Computed values

At the DFT-r2SCAN level, a (210)-oriented cubic Ge13 Rh4 Tm3 surface (space group Pm-3n) shows a surface energy σ of 1.04 J m-2.

According to a Pourbaix diagram (r2SCAN, with tabulated energies of ions and oxides), L10 PdHg (pH: 13, window: potential) has a Pourbaix decomposition energy at pH 13 and 1 V of 0.15 eV atom⁻¹, a dissolved plus gaseous atom fraction on an O- and H-free basis (pH = 13, E = 1 V) of 50 %, a volume ratio of oxygen-containing solid products to the parent phase at pH 13 and 1 V of 0.7, a cathodic stability limit in aqueous solution at pH 13 of -0.48 V and an upper edge of the electrochemical stability window in pH 13 aqueous electrolyte of 0.93 V.

At the DFT-r2SCAN level, trigonal Ga1 Ir4 Te4 Zn1 (space group P-3m1) shows a heat of formation of -0.15 eV atom⁻¹.

At the derived from HSE06, and from the study of a defect (r2SCAN, against HSE06's band edges) level, the hydrogen interstitial (H_i) in orthorhombic Bi3 Nb1 O7 (space group C2221) shows a H⁺ formation energy at the hydrogen donor level of 1.16 eV.